DFT (PBEsol) run on Pb7SnSe8 in P4/mmm (remark: without LO-TO splitting) finished: top zone-centre optical mode = 135 cm^-1
DFT (r2SCAN) run on Mg2LaCdP3 in P6_3/mmc finished: theoretical density = 3.883 g/cm³, average nearest-neighbor distance = 2.623 Å, a-axis lattice constant = 4.278 Å, cell length c = 21.20 Å, average distance from the Cd site to its 3 nearest neighbors = 2.470 Å
G0W0+BSE run on indium orthotantalate in C2/m finished: EB of the lowest-lying direct exciton = 0.735 eV, real part of the complex refractive index at 589 nm with excitonic effects = 2.089
PET-OMAD-S (machine-learned potential) run on fluorite-type PtSn2, (111) biaxial strain, ε = +1% finished: volume = 22.4 Å3/atom [expt.: unstrained PtSn2 (Fm-3m): volume = 22.25 Å³/atom (diffraction)]
DFT (PBEsol) run on ZrNiSi in Pnma finished: incompressibility = 176 GPa
AM05 run on Zr3V3SiAs2 in P-62m, fixed Zr3Ti3SiAs2 cell finished: net magnetization = 0.36 Bohr magnetons per atom
hybrid DFT (HSE06) run on K2Na2SSe in P4mm finished: strong-absorption edge at α = 10 × 10⁴ cm⁻¹ = 4.294 eV, spectral reflectance at 589 nm = 10.10 %, 589 nm refractive index = 1.932, Im(ñ) at 589 nm = 0.000, 193 nm refractive index = 1.806, Im(ñ) at 193 nm = 1.341
DFT (r2SCAN) run on CdSn4S5 in R-3m finished: volume = 23.7 Å3/atom
DFT (PBEsol) run on Sc4Cu3 in R-3m, on the lattice of Sc4Ir3 finished: phonon-limited in-plane resistivity ρab at room temperature = 49.78 μΩ cm, phonon-induced electrical resistivity in the c direction at room temperature = 57.96 μΩ cm, electron-phonon interaction constant lambda = 0.528, mean free path of electrons at room temperature = 2.707 nm
PET-OMat-S (machine-learned potential) run on CsRbCa2P2 in P4mm finished: Hill-averaged shear modulus GH = 10.74 GPa, modulus of elasticity (Hill average) = 27.73 GPa, C11 = 45.49 GPa, C12 = 8.66 GPa, C13 = 14.36 GPa, C33 = 33.33 GPa
DFT (r2SCAN) run on Al2BP3 in P3m1, uniaxial [0001] strain of +1% (remark: without LO-TO splitting) finished: top zone-centre optical mode = 701 cm^-1
HISS run on NaLi3Be2Te4 in Cm finished: harmonic average of the effective mass of holes over crystal directions = 0.444 mₑ, max. Γ phonon freq. (computed cell) = 464.2 cm^-1